First-principles data

Crystal; Symmetry; Case; Method; Result
layered lithium iron(III) oxide; -; pH: 7; a Pourbaix diagram (r2SCAN+U, with tabulated energies of ions and oxides); "aqueous decomposition free energy ΔG_pbx at 1.23 V and pH 7 0.23 eV per atom; fraction of non-O, non-H atoms dissolved or released as gas at pH 7 and 1.23 V 50 %; Pilling–Bedworth ratio for the O-containing solids formed at pH 7 and 1.23 V 0.7"
MgBe3SiC3; P21/m; compare: mixture; DFT-PBEsol; "PBEsol equilibrium volume 8.45 Å³ per atom; E_f (PBEsol) -0.148 eV per atom"
EuMgH4; No. 36; -; DFT-r2SCAN; volume 11.7 Å³ per atom
Sr4HgCdPb2; No. 123; -; DFT-r2SCAN; formation energy -0.66 eV per atom
HBO2 (metaboric acid); No. 1; -; DFT-HSE06; calculated E_gap 7.99 eV
AlAcTeO6; No. 149; -; DFT-HSE06; "calculated Eg^dir 5.57 eV; density 6.54 g/cm^3"
LiZnInN2; No. 115; -; r2SCAN+rVV10; formation energy -0.26 eV per atom
La2Rh3Ir3B4; No. 191; -; DFT-r2SCAN; bulk modulus 225 GPa